| Formula | Space group | System | experimental value | Functional | Result |
|---|---|---|---|---|---|
| Bi2O2Te | I4/mmm | P substituting for O, 5.56% P | - | PBEsol | lattice constant a 4.001 Å; lattice constant c 12.80 Å; mean distance from the doped site to its 4 nearest neighbours 2.589 Å; change in volume per atom 3.085 % |
| Nb2CIn MAX phase | P63/mmc | - | a = 3.17, c = 14.37 Å | r2SCAN | lattice constant a 3.187 Å; lattice constant c 14.41 Å |
| cubic zinc sulphide | - | - | a = 5.41 Å (quoted from Landolt-Börnstein), density = 4.09 g/cm³ (α, cubic, 293 K) | PBE | lattice constant a 5.445 Å; density 4.010 g/cm³; mean distance to the nearest neighbour 2.358 Å; mean distance from S to its 4 nearest neighbours 2.358 Å |
| silver gallium aluminum selenide Ag2GaAlSe4 | I-4 | Cd substituting for Ga (Cd_Ga), 1-in-4 replacement | - | PBEsol | lattice constant a 5.911 Å; lattice constant c 11.25 Å; mean distance from the doped site to its 4 nearest neighbours 2.600 Å; change in volume per atom 1.105 % |
| scandium indium aluminum nitride ScInAlN3 | P3m1 | C substituting for N (C_N) (site 5 of 6), 1-in-24 replacement | - | PBE | lattice constant a 3.144 Å; lattice constant c 15.51 Å; mean distance from the doped site to its 6 nearest neighbours 2.264 Å; change in volume per atom 0.486 % |
| wurtzite aluminium phosphide | P6_3mc | - | - | PBEsol | lattice constant a 3.864 Å; lattice constant c 6.334 Å |
| Mg3As2P4 | P-43m | - | - | r2SCAN | lattice constant a 5.866 Å; density 2.852 g/cm³; mean distance to the nearest neighbour 2.522 Å; mean distance from Mg to its 4 nearest neighbours 2.558 Å |
| scandium yttrium oxide Sc4Y2O9 | R3 | - | - | r2SCAN | lattice constant a 5.987 Å; lattice constant c 17.31 Å |
| bismuth oxyselenide | I4/mmm | - | a = 3.88, c = 12.16 Å (tetragonal layered) | LDA | lattice constant a 3.847 Å; lattice constant c 12.04 Å; density 9.857 g/cm³; mean distance to the nearest neighbour 2.487 Å; shortest distance between two atoms 2.300 Å |
| Ga2BAs3 | P3m1 | - | - | r2SCAN | lattice constant a 3.811 Å; lattice constant c 9.414 Å |
| CuPt-ordered In2AsSb | - | - | - | PBE | lattice constant a 4.538 Å; lattice constant c 22.24 Å; density 5.355 g/cm³; mean distance to the nearest neighbour 2.731 Å; shortest distance between two atoms 2.679 Å |
| zinc-blende aluminum arsenide | F-43m | - | a = 5.62 Å (zincblende, 298 K), density = 3.76 g/cm³ (zincblende, calculated from lattice parameter) | PBE | lattice constant a 5.732 Å; density 3.594 g/cm³; mean distance to the nearest neighbour 2.482 Å; mean distance from As to its 4 nearest neighbours 2.482 Å |
| Al2In2AsSb3 | Pmm2 | Ti substituting for In (Ti_In) (next to 2 As and 2 Sb), 1-in-8 replacement | - | PBEsol | lattice constant a 4.358 Å; lattice constant b 4.412 Å; lattice constant c 12.44 Å; mean distance from the doped site to its 4 nearest neighbours 2.612 Å; change in volume per atom -0.832 % |
| Hf5S9Se | P3m1 | - | - | PBE+D3(BJ) | lattice constant a 3.617 Å; lattice constant c 28.90 Å |
| monoclinic HfO2 | P21/c | Zr substituting for Hf, 1 in 8 | - | PBE | lattice constant a 5.165 Å; lattice constant b 5.215 Å; lattice constant c 5.356 Å; mean distance from the doped site to its 7 nearest neighbours 2.172 Å; change in volume per atom 0.201 % |
| AlGaB3N5 | R3m | O substituting for N (O_N) (site 3 of 5), x_O = 5% | - | PBEsol | lattice constant a 2.792 Å; lattice constant c 35.06 Å; mean distance from the doped site to its 4 nearest neighbours 1.909 Å; change in volume per atom 0.828 % |
| palladium calcium selenide Pd5CaSe | P4/mmm | - | - | PBEsol | lattice constant a 4.047 Å; lattice constant c 7.089 Å |
| intermetallic NbCoPb | F-43m | Mo substituting for Nb (Mo_Nb), 1-in-8 replacement | - | PBEsol | lattice constant a 5.969 Å; mean distance from the doped site to its 4 nearest neighbours 2.558 Å; change in volume per atom -0.420 % |
| zirconium copper silicide ZrCuSi2 | P4/nmm | Ge substituting for Si (Ge_Si) (4-fold site), at a (001) biaxial strain of -1% (ordered structure's axes), site fraction 1/16 | - | PBE | lattice constant a 3.673 Å; lattice constant c 9.204 Å; mean distance from the doped site to its 4 nearest neighbours 2.480 Å; change in volume per atom 0.261 % |
| zinc-blende gallium antimonide | F-43m | Pb substituting for Ga (Pb_Ga), 1-in-16 replacement | - | PBE | lattice constant a 6.269 Å; mean distance from the doped site to its 4 nearest neighbours 2.929 Å; change in volume per atom 2.528 % |
| beryllium mercury zinc sulfide BeHg3Zn2S6 | Cm | I substituting for S (I_S) (site 5 of 6), x_I = 16.7% | - | r2SCAN | lattice constant a 22.56 Å; lattice constant b 3.923 Å; lattice constant c 7.154 Å; mean distance from the doped site to its 4 nearest neighbours 2.999 Å; change in volume per atom 9.824 % |
| B2 AlSc | - | Pd substituting for Al (Pd_Al), 1-in-16 replacement | - | r2SCAN | lattice constant a 3.370 Å; mean distance from the doped site to its 8 nearest neighbours 2.893 Å; change in volume per atom -0.009 % |
| Sn2GeSi | P3m1 | Ga substituting for Si (next to 1 Si and 3 Sn), 25% Ga | - | PBEsol | lattice constant a 4.236 Å; lattice constant c 14.32 Å; mean distance from the doped site to its 4 nearest neighbours 2.590 Å; change in volume per atom 0.610 % |
| rock-salt barium selenide | - | - | a = 6.6 Å (cubic, 298 K) | PBEsol | lattice constant a 6.558 Å |
| hexagonal Mn5Si3 | - | Co substituting for Mn (Co_Mn) (8-fold site), x_Co = 5% | - | PBE | lattice constant a 6.886 Å; lattice constant c 4.772 Å; mean distance from the doped site to its 8 nearest neighbours 2.402 Å; change in volume per atom -0.324 % |
| Ba3SrNb2O9 | P-3m1 | - | - | PBE | lattice constant a 5.983 Å; lattice constant c 7.802 Å |
| chalcopyrite copper indium diselenide | - | - | a = 5.782, c = 11.62 Å (tetragonal), density = 5.77 g/cm³ (chalcopyrite) | PBEsol | lattice constant a 5.758 Å; lattice constant c 11.59 Å; density 5.811 g/cm³; mean distance to the nearest neighbour 2.448 Å; shortest distance between two atoms 2.393 Å |
| MgCdPCl | I212121 | - | - | PBE | lattice constant a 6.012 Å; lattice constant b 6.348 Å; lattice constant c 11.82 Å |
| tantalum tungsten nitride TaW2N3 | Amm2 | C substituting for N (C_N) (next to 6 W), (100) biaxial strain ε = -1.5% ({0001} in hexagonal indices), 16.7% C substitution | - | PBEsol | lattice constant a 2.884 Å; lattice constant b 2.830 Å; lattice constant c 14.71 Å; mean distance from the doped site to its 6 nearest neighbours 2.167 Å; change in volume per atom -0.556 % |
| ThRu2Ge2 | I4/mmm | - | - | r2SCAN | lattice constant a 4.287 Å; lattice constant c 9.921 Å |
| Al5PAs3Sb | R3m | Se substituting for As (Se_As) (site 3 of 3), 1-in-12 replacement | - | PBE | lattice constant a 4.104 Å; lattice constant c 49.95 Å; mean distance from the doped site to its 4 nearest neighbours 2.587 Å; change in volume per atom 0.210 % |
| tin(IV) sulfide | - | two-dimensional structure | - | PBE | lattice constant a 3.699 Å; height between the outermost atoms 2.958 Å |